Calculated properties

At the r2SCAN level, the pyrite-type palladium diselenide(1 0 0) surface (d$_{slab}$ = 6.3 Å) (remark: doubtful: the gap is so narrow that the bands may be crossed or inverted) shows a calculated smallest direct gap of 0.756 eV.

According to HSE06@PBE, ordered Ga$_{0.5}$Al$_{0.5}$N in Pmn2$_{1}$, no. 31 has a calculated smallest direct gap of 4.035 eV.

According to HSE06, the α-rubidium tetrafluoroaluminate(1 0 0) surface in P4/mbm, no. 127 (d$_{slab}$ = 10.4 Å) has a calculated smallest direct gap of 7.946 eV.

According to PBE, orthorhombic calcium titanate has a calculated smallest direct gap of 2.478 eV. Measurements on it find a smallest direct gap of 3.5 eV (orthorhombic perovskite, Gamma-Gamma, approximate).

According to PBE, the (010) surface of ZrGe2SiO8 in Cmmm (9.6 Å film) has a calculated smallest direct gap of 1.934 eV.

According to PBEsol, CdBaPF in P4/nmm, no. 129 has a calculated smallest direct gap of 1.049 eV.

According to r²SCAN+rVV10, ordered In$_{0.5}$Ga$_{0.5}$Se in R3m, no. 160 has a calculated smallest direct gap of 0.721 eV.

At the PBEsol level, the GeSi$_{2}$C$_{2}$Sn(0 1 0) surface in Cm, no. 8 (d$_{slab}$ = 6.9 Å) shows a calculated smallest direct gap of 0.454 eV.

According to HSE06@PBE, a 2D sheet of WSSe in P-3m1, no. 164 (1L nanosheet) has a calculated smallest direct gap of 2.345 eV. When WSSe (alloy, P63/mmc) is measured, the optical gap is 1.77 eV (1 layer, micro-photoluminescence peak).

According to GLLB-SC, the ordered Si$_{0.5}$Ge$_{0.5}$(11-20) surface in R-3m, no. 166 (H-capped slab of thickness 7.9 Å) has a calculated smallest direct gap of 1.745 eV.

According to r2SCAN, Al$_{2}$GaIn$_{2}$As$_{5}$ in R3m, no. 160 has a calculated smallest direct gap of 0.621 eV.

According to PBE+D3(BJ), a 2D sheet of SnGeS$_{2}$Se$_{2}$ in P2/m, no. 10 (1L nanosheet) has a calculated smallest direct gap of 0.380 eV.

According to PW91, the ordered Ba$_{0.5}$Ca$_{0.5}$F$_{2}$(11-20) surface in R-3m, no. 166 (d$_{slab}$ = 6.2 Å) has a calculated smallest direct gap of 5.243 eV.

At the HSE03 level, TiSiO$_{4}$ (titanium orthosilicate) in Cmmm, no. 65 shows a calculated smallest direct gap of 2.365 eV.

According to PBEsol, the cubic sodium sulfide(1 1 0) surface (d$_{slab}$ = 7.0 Å) has a calculated smallest direct gap of 2.162 eV.

According to PBE0@PBE, the NaHFCl(11-20) surface in R3m, no. 160 (d$_{slab}$ = 8.1 Å) has a calculated smallest direct gap of 7.053 eV.

At the revPBE level, the AlGaPSb(11-20) surface in P3m1, no. 156 (d$_{slab}$ = 4.1 Å) shows a calculated smallest direct gap of 1.770 eV.

At the r²SCAN+D3(BJ) level, cubic rubidium sulfide shows a calculated smallest direct gap of 2.725 eV.

According to HSE06@PBE, the ordered Ge$_{0.25}$Si$_{0.75}$O$_{2}$(0 1 0) surface in Immm, no. 71 (d$_{slab}$ = 9.1 Å) has a calculated smallest direct gap of 4.799 eV.

At the HSE06@PBE level, a (0 1 0) slab of BiNbO$_{4}$ (bismuth niobate) in P2/c, no. 13 (d$_{slab}$ = 5.7 Å) shows a calculated smallest direct gap of 4.298 eV. In the lab, bulk BiNbO4 (P-1) shows a band gap of 3.36 eV (powder, diffuse reflectance).

At the LDA level, the ZrSiC$_{2}$(11-20) surface in P3m1, no. 156 (d$_{slab}$ = 6.6 Å) shows a calculated smallest direct gap of 0.200 eV.

At the PBE+D3(BJ) level, the AlInO$_{3}$(10-10) surface in P6$_{3}$/mmc, no. 194 (d$_{slab}$ = 11.3 Å) shows a calculated smallest direct gap of 1.469 eV.

According to PBE+D3(BJ), a 2D sheet of gamma-zinc chloride (5-layer stack) has a calculated smallest direct gap of 3.890 eV.

At the GLLB-SC level, a (10-10)-oriented surface of CsTlI2 in P-3m1, no. 164 (d_slab = 4.5 Å) shows a calculated smallest direct gap of 5.375 eV.

According to HSE06@PBE, a (11-20) slab of BaZrS$_{3}$ (barium zirconium sulfide) in P3m1, no. 156 (d$_{slab}$ = 8.9 Å) has a calculated smallest direct gap of 2.783 eV. In the lab, bulk BaZrS3 (Pnma) shows a band gap of 1.88 eV (powder, diffuse reflectance).

At the B3LYP level, a 2D sheet of 2H-tungsten ditelluride in P6$_{3}$/mmc, no. 194 (3-layer stack) shows a calculated smallest direct gap of 1.794 eV.

According to HSE06@PBE, the GaAl$_{2}$As$_{3}$(0 1 0) surface in Imm2, no. 44 (d$_{slab}$ = 12.2 Å) has a calculated smallest direct gap of 2.272 eV.

According to HSE06@PBE, a (0 1 0) slab of Ta$_{2}$O$_{5}$ (tantalum pentoxide) in Cmmm, no. 65 (d$_{slab}$ = 13.0 Å) has a calculated smallest direct gap of 3.803 eV. Experiment gives bulk Ta2O5 (Amm2) a band gap of 4.0 eV (powder, diffuse reflectance).

According to PBEsol, MgCaH$_{4}$ in P2$_{1}$/m, no. 11 has a calculated smallest direct gap of 2.964 eV.

According to PBE0@PBE, a (1 0 0) slab of HfO$_{2}$ (hafnium oxide) in P4$_{2}$/nmc, no. 137 (d$_{slab}$ = 8.9 Å) has a calculated smallest direct gap of 5.636 eV. When bulk HfO2 (phase not stated) is measured, the smallest direct gap is 5.9 eV.

At the HSE06 level, the (110) surface of rock-salt LiCl in Fm-3m (7.2 Å film) shows a calculated smallest direct gap of 6.273 eV. In the lab, bulk LiCl (rock salt, Fm-3m) shows a band gap of 9.4 eV (mostly low-temperature values).

At the HSE06@PBE level, the ordered Ga$_{0.2}$Al$_{0.8}$P(1 0 0) surface in I-4, no. 82 (d$_{slab}$ = 4.4 Å) shows a calculated smallest direct gap of 1.320 eV.